First-principles data

TaNbSn (space group No. 107), (100)-oriented surface, 5.3 Å thick layer by r²SCAN -> electron work function 3.96 eV
La<sub>2</sub>Ir<sub>4</sub>Sn<sub>3</sub>Ge (space group No. 115), neutral germanium antisite on the tin site (GeSn) (4-fold site), 30-atom cell, chemical potentials of the pure elements by HSE (remark: doubtful: it includes the strain energy of another functional's geometry) -> formation energy -0.53 eV
AgBC<sub>4</sub>N<sub>4</sub> (silver tetracyanoborate) (space group No. 215), carbon-site fluorine (FC), substituted fraction x = 1/12 by B1WC -> calculated HOMO-LUMO gap 1.946 eV, net magnetic moment of the simulation cell (spin only) 1 Bohr magnetons, max. atomic spin moment m<sub>s</sub> 1.154 Bohr magnetons
UIr<sub>2</sub>Ge<sub>2</sub> (space group No. 129), (100)-oriented surface, 4.1 Å thick layer by HSE (remark: not the ground state; doubtful) -> electron work function 3.81 eV
Ni3Cu2Ga (space group Cmmm) by r²SCAN -> density of electronic states g(E) within roughly 0.2 eV on either side of the Fermi level 0.546 states/eV per atom
CaNiGa<sub>6</sub> (space group No. 123), gallium-site zinc (ZnGa) (5-fold site), substituted fraction x = 1/24 by GGA-PBEsol (remark: doubtful: the average over energy may be far from the value at the Fermi level itself, and can even change the other way) -> density of electronic states g(E) within roughly 0.4 eV on either side of the Fermi level 0.278 states/eV per atom
elpasolite Rb<sub>2</sub>NaNiF<sub>6</sub>, (110)-oriented surface, 5.9 Å thick layer by r2SCAN+rVV10 -> IP 6.30 eV
chalcopyrite zinc silicon arsenide (space group No. 122), silicon-site gallium (GaSi), 12.5% Ga doping by r²SCAN -> calculated widest gap in the density of states around E<sub>F</sub> 1.484 eV, calculated HOMO-LUMO gap 0.000 eV [measured: undoped ZnSiAs2 (I-42d): band gap = 1.7 eV]
CsMnVCl<sub>6</sub> (space group No. 149), neutral interstitial hydrogen atom (H<sub>i</sub>), 27-atom cell, chemical potentials of the pure elements by GGA-PBEsol -> formation energy 0.88 eV
MnIrCoGe (space group F-43m), Sn substituting for Ge, 12.5% Sn by GGA-PBEsol (remark: doubtful) -> DOS spin polarization near E<sub>F</sub> 37.86 %
Ta3TiC3Si (space group Cm) by GGA-PBEsol -> ΔE<sub>f</sub> -0.49 eV atom⁻¹
MnFe<sub>5</sub>Co<sub>6</sub> (space group No. 12), cobalt-site copper (CuCo) (next to 6 Fe and 2 Mn), substituted fraction x = 1/12 by r²SCAN -> density of electronic states g(E) within roughly 0.4 eV on either side of the Fermi level 0.316 states/eV per atom, DOS spin polarization near E<sub>F</sub> -12.53 %, net magnetic moment of the simulation cell (spin only) 55.52 Bohr magnetons, max. atomic spin moment m<sub>s</sub> 3.465 Bohr magnetons
Li<sub>4</sub>IrO<sub>4</sub> (space group No. 87) by r2SCAN+D3(BJ)-ATM (remark: not the ground state) -> average volume per atom 10.2 Å3/atom
Au2Cu2Sn (space group P4/mbm) by PET-OMat-S (machine-learned potential) -> arithmetic mean of the Voigt and Reuss shear moduli 26.21 GPa, polycrystalline Young's modulus (Hill) 72.74 GPa, elastic stiffness coefficient c<sub>11</sub> 127.9 GPa, elastic stiffness coefficient c<sub>12</sub> 95.11 GPa, elastic stiffness coefficient c<sub>13</sub> 98.90 GPa, elastic stiffness coefficient c<sub>33</sub> 130.0 GPa
LaCo<sub>2</sub>Ga<sub>5</sub> (space group No. 71), (100)-oriented surface, 4.0 Å thick layer by DFT-LDA -> density of electronic states g(E) within roughly 0.2 eV on either side of the Fermi level 0.673 states/eV per atom
wurtzite-derived Zn<sub>2</sub>PN<sub>3</sub>, phosphorus-site antimony (SbP), 25% Sb doping by HSE -> unit-cell parameter a 9.525 Å, cell parameter along the b axis 5.522 Å, c-axis length 5.057 Å, mean dopant–neighbour distance over the 4 closest atoms 1.953 Å, change in average atomic volume 5.770 %
LiMgCl<sub>2</sub>Br (space group No. 11), (100)-oriented surface, 12.5 Å thick layer by AM05 -> calculated min. direct gap 4.928 eV
Co<sub>4</sub>PdPt<sub>5</sub>Ni<sub>2</sub> (space group No. 1) by GGA-PBEsol -> net spin moment 0.89 μB/atom
CoV (space group P63/mmc), (10-10) surface, 12.2 Å film by MEAM (force field) -> surface energy γ 2.42 J m-2
Mg<sub>4</sub>ScZn<sub>5</sub> (space group No. 123) by r²SCAN -> unit-cell parameter a 3.264 Å, c-axis length 16.44 Å
MgHN (space group Ama2), (110) surface, 5.3 Å film by GGA-PBEsol -> IP 4.40 eV
Mn<sub>2</sub>CuAs<sub>2</sub>O<sub>8</sub> (space group No. 2), (001)-oriented surface, 6.2 Å thick layer by HSE -> IP 7.55 eV
MnBi<sub>2</sub>S<sub>4</sub> (space group No. 12), neutral bismuth vacancy (VBi) (6-fold site), 28-site supercell by r²SCAN (remark: not the ground state) -> average outward breathing displacement of the defect's nearest neighbours 0.094 Å, displacement d<sub>max</sub> of the most displaced host atom 0.330 Å
CsTl2NbTe4 (space group I-42m) by DFT-LDA (remark: doubtful: it includes the strain energy of another functional's geometry) -> ΔE<sub>f</sub> -0.42 eV atom⁻¹
PtAuCuIn (space group No. 119) by GGA-PBEsol -> density of electronic states g(E) within roughly 0.4 eV on either side of the Fermi level 0.302 states/eV per atom
In<sub>3</sub>GaTeSe<sub>3</sub> (space group No. 31), neutral selenium antisite on the gallium site (SeGa), 32-site supercell by HSE06+D3(BJ) -> calculated widest gap in the density of states around E<sub>F</sub> 0.942 eV, calculated HOMO-LUMO gap 0.942 eV, net magnetic moment of the simulation cell (spin only) 1 Bohr magnetons, max. atomic spin moment m<sub>s</sub> 0.486 Bohr magnetons
L12 TiAl3 (space group Pm-3m), Cd substituting for Ti, 25% Cd by rSCAN -> density of electronic states g(E) within roughly 0.4 eV on either side of the Fermi level 0.440 states/eV per atom
FeIr<sub>6</sub>Pt (space group No. 123), neutral platinum vacancy (VPt), 32-site supercell by DFT-LDA (remark: doubtful) -> net magnetic moment of the simulation cell (spin only) 7.341 Bohr magnetons
Y8GeP3Te4 (space group R-3m), I substituting for Te (site 1 of 2), 1 in 8 by r²SCAN -> unit-cell parameter a 8.305 Å, c-axis length 21.27 Å, mean dopant–neighbour distance over the 6 closest atoms 3.217 Å, change in average atomic volume 0.358 %
MoReS3Se (space group Cm), neutral S-on-Re antisite (next to 6 S), 24-atom cell by optB88-vdW -> density of electronic states g(E) within roughly 0.4 eV on either side of the Fermi level 0.339 states/eV per atom
Hf<sub>3</sub>Sb (space group No. 82), (100)-oriented surface, 11.1 Å thick layer by r²SCAN -> surface energy γ 1.74 J m-2
ordered ZrSe<sub>0.75</sub>S<sub>0.25</sub> (space group No. 107) by r²SCAN -> density of electronic states g(E) within roughly 0.4 eV on either side of the Fermi level 0.574 states/eV per atom